DFT results

We ran r²SCAN on cubic bismuth pyrotitanate (Fd-3m, No. 227) and found that its ΔH_f is -2.42 eV atom⁻¹.

We ran PBE+D3(BJ) on Hf3ZrS6Se2 (Cm) (-1.2% biaxial strain in the (100) plane) and found that its distance from hafnium to the furthest atom in its first coordination sphere is 2.647 Å and its lattice strain perpendicular to the (100) planes is 0.454 %.

When monoclinic Cd2 Hg1 Mg2 Te6 Zn1 (C2, No. 5) is calculated with PBE+D3(BJ), the hole eff. mass (directional harmonic avg.) is 0.174 m_0.

In the lab, unstrained ZnGeN2 (Pna21) shows a volume of 11.40 Å³/atom (diffraction). When rhombohedral zinc germanium nitride (R3m, No. 160) ((0001) plane strained biaxially by -1.6%) is calculated with PET-MAD-S 1.6 (machine-learned potential), the average volume per atom is 11.2 Å^3/atom.

When cubic Al4 Ca1 Mg1 O8 (F-43m, No. 216) is calculated with LDA (remark: doubtful: it includes the strain energy of another functional's geometry), the ΔH_f is -3.28 eV atom⁻¹.

When rhombohedral Ba3 Ir1 Mn2 O9 (R3m, No. 160) ((0001) plane strained biaxially by -1.5%) is calculated with GGA-PBEsol, the a is 5.539 Å, the lattice parameter c is 21.55 Å, the ρ is 7.465 g/cm³, the average distance from each atom to its closest neighbor is 2.086 Å, the d_min(Ba–first shell) is 2.769 Å and the distance from barium to the furthest atom in its first coordination sphere is 3.498 Å.

When Ru11Mo (Pmm2) (+1% uniaxial strain along [100]) is calculated with GGA-PBE, the a is 2.757 Å, the b lattice parameter is 12.91 Å, the lattice parameter c is 4.716 Å, the ρ is 11.95 g/cm³, the average distance from each atom to its closest neighbor is 2.658 Å and the d_min(Ru–first shell) is 2.644 Å.

When rhombohedral hafnium titanate (R-3m, No. 166) is calculated with GGA-PBEsol, the average volume per atom is 9.8 Å^3/atom.

When a sheet of W2SSe3 is calculated with GGA-PBEsol, the electron effective mass m* is 0.32 m_0.

When orthorhombic O6 Pb2 Sc1 Ta1 (Pmm2, No. 25) is calculated with GGA-PBE, the lowest optical phonon frequency at Γ (imaginary shown as negative) is -76.76 cm-1 and the average high-frequency dielectric constant is 6.155.

When orthorhombic Ni4 Ru1 Si10 (Immm, No. 71) is calculated with GGA-PBEsol, the density of states within about 0.4 eV of the Fermi energy is 0.225 states/eV per atom.

When hexagonal tungsten triselenide (P6/mmm, No. 191) is calculated with GGA-PBE, the average volume per atom is 32.8 Å^3/atom.

We ran GGA-PBE on cubic bismuth (Fm-3m, No. 225) and found that its density of states within about 0.2 eV of the Fermi energy is 0.747 states/eV per atom, its average v_F is 12.26 10⁵ m/s, its second-order elastic constant C11 is 49.18 GPa, its second-order elastic constant C12 is 51.20 GPa and its second-order elastic constant C44 is 8.62 GPa.

Experiment gives unstrained Cu1 S3 Ta1 (Pnma) a volume of 19.80 Å³/atom (diffraction). We ran SevenNet-0 (machine-learned potential) on orthorhombic Cu1 S3 Ta1 (Pnma, No. 62) ((001) plane strained biaxially by -2%) and found that its average volume per atom is 19.9 Å^3/atom.

When cubic Al3 B1 P4 (P-43m, No. 215) is calculated with GGA-PBE, the ΔH_f is -0.42 eV atom⁻¹.

When CaIn2C2 (P2/m) is calculated with WC, the average volume per atom is 17.9 Å^3/atom.

We ran GGA-PBE on orthorhombic Pb1 Pd1 S2 (Imma, No. 74) (under an applied pressure of 8 GPa) and found that its calculated E_gap is 0.00 eV.

We ran RPBE on HfTi3Si4 (Pmc21) and found that its density of states within about 0.4 eV of the Fermi energy is 0.390 states/eV per atom.

When tetragonal Mo1 N2 Zr1 (P4/mmm, No. 123) (lattice parameters set to ZrHfN2 values) is calculated with GGA-PBEsol, the average distance from each atom to its closest neighbor is 2.263 Å and the Mo-site bond length averaged over the 6 nearest neighbours is 2.263 Å.

We ran GGA-PBE on monoclinic Al3 Bi1 O6 (Pm, No. 6) and found that its ΔH_f is -2.30 eV atom⁻¹.

We ran MACE-MPA-0 (machine-learned potential) on orthorhombic Fe1 Mn1 Ni2 (Imm2, No. 44) ((001) plane strained biaxially by +0.5%) and found that its energy difference ΔE with respect to the unstrained lattice is 0.479 meV per atom and its direction-averaged in-plane stress σ_ip (positive for tension) is 1.295 GPa.

We ran revPBE+D3(BJ) on β-tin germanium (I41/amd, No. 141) and found that its density of states within about 0.2 eV of the Fermi energy is 0.383 states/eV per atom and its average v_F is 13.64 10⁵ m/s.

We ran GGA-PBEsol on stannite Ag2CoSnS4 and found that its calculated E_gap is 0.00 eV.

When KMnF3 (Pm-3m) is measured, a = 4.19 Å (perovskite, 298 K, cubic or pseudocubic cell) and the density is 3.409 g/cm³ (cubic perovskite, 298 K, X-ray density). We ran GGA-PBE on cubic perovskite potassium manganese fluoride (Pm-3m, No. 221) (remark: not the ground state) and found that its a is 4.248 Å, its ρ is 3.272 g/cm³ and its average distance from each atom to its closest neighbor is 2.300 Å.